Simulation summary

When Al₂TeSe (space group P3m1) is calculated with r²SCAN+D3(BJ), the theoretical density is 3.872 g/cm³, the ⟨dNN⟩ is 2.544 angstrom, the lattice constant a is 3.913 angstrom, the lattice parameter c is 16.85 angstrom and the average distance from the Al site to its 4 nearest neighbors is 2.561 angstrom.
When Pd₅Hg (space group C2/m) is calculated with PET-OMat-S (machine-learned potential) (remark: without LO-TO splitting), the ω_max(Γ) is 191 cm⁻¹.
When MoPd₃Si₂ (space group P4/mmm) is calculated with RPA@r²SCAN, the E_form is -0.14 eV/atom.
When SrHg₂Ga₂ (space group P4/nmm) (-2% (110) biaxial strain) is calculated with r2SCAN, the strain-induced change in total energy is 6.479 meV atom⁻¹ and the mean in-plane stress (negative in compression) is -1.939 GPa.
We ran HSE06+D3(BJ) on SnMo2Se8 (space group P-3m1) and found that its electronic density of states near the Fermi level (within about 0.4 eV) is 0.453 states/eV per atom.
Experimentally, YbCoIn5 (P4/mmm) has a volume of 22.07 Å³/atom (diffraction). We ran MACE-MPA-0 (machine-learned potential) on YbCoIn₅ (space group P4/mmm) and found that its mean atomic volume is 23.0 Å³/atom.
When CoNi₁₂Ag₃ (space group P4/mmm) is calculated with PBEsol, the E_form is 0.17 eV/atom.
When La₄RhAu₂In (space group R-3m) is calculated with r2SCAN, the lattice constant a is 5.360 angstrom, the lattice parameter c is 25.73 angstrom, the theoretical density is 9.084 g/cm³, the ⟨dNN⟩ is 3.083 angstrom and the maximum distance from La to its first-shell neighbors is 3.698 angstrom.
When Zr₅Se₆Te₄ (space group P-3m1) is calculated with rVV10, the electronic density of states near the Fermi level (within about 0.4 eV) is 0.298 states/eV per atom.
When Ni₃AgSb₂Bi (space group Cm) is calculated with r2SCAN, the mean atomic volume is 18.2 Å³/atom.
When TiCuB (space group P-3m1) is calculated with MACE-MPA-0 (machine-learned potential) (remark: without LO-TO splitting), the ω_max(Γ) is 771 cm⁻¹.
When Mo₇Co₆ (space group R-3m) (+4.5% uniaxial deformation along [1-100], cell otherwise fixed) is calculated with HSE06, the calculated energy gap is 0.00 eV.